Calculations on Na4CuPdF8 (P-1) with LDA yield a magnetization M of 0.1 Bohr magnetons per atom.

Calculations on the (11-20) surface of NiAs-type CrSb (P63/mmc) (8.0 Å film) with PBE yield a magnetization M of 1.5 Bohr magnetons per atom.

Calculations on a (100) slab of TiNbO4 (approximately 13 Å in thickness, {110}-oriented in the parent tetragonal frame, sulfur in place of the outermost oxygen) with r²SCAN yield a magnetization M of 0.1 Bohr magnetons per atom.

Calculations on a (100) film of MnAlGe (about 8 Å thick, with Cr for the outermost Mn) with optB86b-vdW yield a magnetization M of 0.7 Bohr magnetons per atom.

With r²SCAN, we obtain for the diiron arsenide (100) surface (P4/nmm, No. 129) (8.9 Å thick) a magnetization M of 1.6 Bohr magnetons per atom.

Calculations on Ba2SbVO6 (Pm, No. 6) with r²SCAN yield a magnetization M of 0.1 Bohr magnetons per atom.

Calculations on a (111) film of CuNi3 (about 8 Å thick, with Co for the outermost Cu) with PBEsol yield a magnetization M of 0.7 Bohr magnetons per atom.

With PBE, we obtain for L21 Co2FeAl a magnetization M of 1.2 Bohr magnetons per atom. In the lab, Co2FeAl (Fm-3m) shows a saturation moment per atom of 1.35 μB (polycrystal, 4.2 K, SQUID magnetometry).

With PBEsol, we obtain for the RhCu (11-20) surface (P-6m2, No. 187) (4.0 Å thick) (remark: doubtful) a magnetization M of 0.0 Bohr magnetons per atom.

Calculations on a (001) slab of elemental chromium (around 10 angstroms thick, outermost chromium swapped out for nickel) with LDA yield a magnetization M of 0.0 Bohr magnetons per atom.

With PBE, we obtain for the Cr3Te2Se (11-20) surface (P-6m2, No. 187) (7.6 Å thick) a magnetization M of 2.0 Bohr magnetons per atom.

Calculations on the L10 MnGa (110) surface (15.1 Å thick) with LDA yield a magnetization M of 1.4 Bohr magnetons per atom.

Calculations on Pt2Co3Ni3 (C2/m, No. 12) with LDA (VWN) (remark: doubtful) yield a magnetization M of 1.0 Bohr magnetons per atom.

Calculations on AlB2-type CrB2 (P6/mmm) with r²SCAN yield a magnetization M of 0.6 Bohr magnetons per atom.

With PBE, we obtain for the (010) surface of MgCu2O3 (Pmmn) (14.3 Å film) (remark: doubtful) a magnetization M of 0.1 Bohr magnetons per atom.

Calculations on the NiFe (11-20) surface (P-6m2, No. 187) (7.4 Å thick) with PBEsol yield a magnetization M of 1.7 Bohr magnetons per atom.

Calculations on PdFe3 (Fm-3m) with PBEsol yield a magnetization M of 2.2 Bohr magnetons per atom.

With LDA, we obtain for a (111) slab of cobalt metal (around 8 angstroms thick, outermost cobalt swapped out for ruthenium) a magnetization M of 0.5 Bohr magnetons per atom.

Calculations on the Hf2CrN3 (10-10) surface (P-3m1, No. 164) (11.0 Å thick) with RPBE yield a magnetization M of 0.2 Bohr magnetons per atom.

Calculations on CdCuAl4O8 (F-43m) with PBEsol yield a magnetization M of 0.1 Bohr magnetons per atom.

With PBEsol, we obtain for HfTi2VO8 (Pm, No. 6) a magnetization M of 0.1 Bohr magnetons per atom.

With vdW-DF-C09, we obtain for the Mn3Sn (0001) surface (P63/mmc, No. 194) (4.2 Å thick) a magnetization M of 1.9 Bohr magnetons per atom.

Calculations on TiAlO3 (R3c) with PBEsol yield a magnetization M of 0.2 Bohr magnetons per atom.

Calculations on RuCo2 (P-3m1, No. 164) with PBEsol (remark: not the ground state; doubtful) yield a magnetization M of 0.9 Bohr magnetons per atom.